MS-B86bl predicts that TaNiIr2 (space group I-4m2) has a calculated E_g of 0.0 eV.
evGW0@r2SCAN gives CdCN2 (space group R-3m) (-0.5% biaxial strain in the (0001) plane) a calculated E_g of 4.1 eV.
As measured, Bi2S3 (Pnma) has a band gap of 1.29 eV (powder, diffuse reflectance). HSE06 predicts that Bi2S3 (bismuth sulphide) (space group R-3c) has a calculated E_g of 1.7 eV.
CAM-B3LYP+SOC gives LaSc5O9 (space group Cm) (-1.6% uniaxial strain along [010]) a calculated E_g of 7.9 eV.
HSE06 predicts that V2MoIr (space group P4/mmm) has a calculated E_g of 0.0 eV.
HSE12s gives CdI2-type silicon(IV) sulfide a calculated E_g of 2.2 eV.
HSE06 predicts that AgAl2Se3I (space group Cm) (on the lattice of AgAl2S3I) has a calculated E_g of 2.6 eV.
HLE16 gives P2Te3 (space group C2/m) (remark: doubtful: so small a gap may close between the k-points) a calculated E_g of 0.1 eV.
r²SCAN gives CdHg3STe3 (space group Amm2) (-0.8% biaxial strain in the (001) plane) a calculated E_g of 0.0 eV.
HISS predicts that Ga2NP (space group R3m) has a calculated E_g of 0.0 eV.
LDA gives CaLaPd2As2 (space group P-3m1) (+3.6% uniaxial strain along [11-20], other dimensions held) a calculated E_g of 0.0 eV.
When unstrained HfS3 (ZrSe3 type, P21/m) is measured, the optical gap is 1.95 eV (diffuse reflectance spectroscopy). rVV10 predicts that HfS3 (hafnium trisulphide) (space group P21/m) (+4.5% uniaxial strain along [010]) has a calculated E_g of 1.2 eV.